DFT results

At the GGA-PBEsol level, the (001) face of osbornite (NTi) (12.6-Å-thick slab) shows a surface energy σ of 1.47 J/m2.

At the HSE06@PBE level, a S substitutional on Se (site 1 of 2) in Cd3Se2Te (P21, No. 4) (site fraction 1/8) shows a theoretical largest gap near EF of 0.990 eV and a theoretical E_LUMO − E_HOMO of 0.990 eV.

At the GGA-PBEsol level, a neutral Ti vacancy in zirconium titanium silicide (ZrTiSi4) (Amm2, No. 38) (30-atom simulation cell) shows a near-Fermi-level density of states (DOS, window half-width ≈ 0.4 eV) of 0.256 states/eV per atom.

According to LDA, a nanosheet of chromium chloride (CrCl3) (P3212, No. 153) (2-layer) has an E_vac − E_VBM of 6.53 eV.

At the r²SCAN level, a neutral W vacancy in tungsten titanium silicide (WTiSi2) (Pmm2, No. 25) (32-atom cell, chemical potentials of the pure elements) (remark: doubtful: it includes the strain energy of another functional's geometry) shows a defect formation enthalpy ΔHf of 1.55 eV.

At the r²SCAN level, a P substitutional on S in calcium lanthanum sulfide (CaLa2S4) (I-42d, No. 122) (site fraction 1/16) shows a lattice parameter along the a axis of 8.669 Å, a c-axis lattice parameter of 8.807 Å, an average distance from the impurity site to the 9 nearest atoms of 3.122 Å and a relative change in volume per atom of 0.277 %.

According to GGA-PBE, the (0001) face of silver copper oxide (AgCu3O2) (R-3m, No. 166) (9.4-Å-thick slab) has a surface energy σ of 0.18 J/m2.

According to PBE+D3(BJ), GeO4Si(010) surface (Cmmm, No. 65) (15.3-Å-thick slab) has an E_vac − E_CBM of 5.49 eV.

At the GGA-PBE level, Ge2Hf3Si6Zr (C2, No. 5) shows a theoretical bandgap energy of 0.00 eV.

At the LDA level, an Al substitutional on In in yttrium scandium indium nitride (YScInN3) (Imm2, No. 44) (site fraction 1/5) shows a theoretical largest gap near EF of 1.090 eV and a theoretical E_LUMO − E_HOMO of 1.090 eV.

According to LDA, rock-salt AlN(110) surface (5.7-Å-thick slab) has an E_vac − E_VBM of 4.81 eV. Experiment gives AlN (P63mc) an ionisation energy of 9.5 eV (air-exposed epitaxial film, unchanged after sputter and anneal, synchrotron ARUPS).

At the r2SCAN+D3(BJ) level, the (100) face of calcium beryllium germanide (CaBe2Ge2) (P4/nmm, No. 129) (8.1-Å-thick slab) shows a theoretical bandgap energy of 0.00 eV.

At the SevenNet-l3i5 (machine-learned potential) level, GePt2Si(100) surface (Pmn21, No. 31) (7.3-Å-thick slab) shows a surface energy σ of 1.08 J/m2.

At the LDA level, a neutral Cu interstitial defect in AsGaInN (P3m1, No. 156) (36-atom cell, chemical potentials of the pure elements) (remark: doubtful: it includes the strain energy of another functional's geometry) shows a defect formation enthalpy ΔHf of 1.76 eV.

According to LDA, a sheet of In2TeS (remark: doubtful) has an E_vac − E_CBM of 4.53 eV.

At the GGA-PBEsol level, delafossite CuInO2 (R-3m) shows an average volume per atom of 13.6 Å^3/atom. In the lab, it shows a volume of 13.60 Å³/atom (diffraction).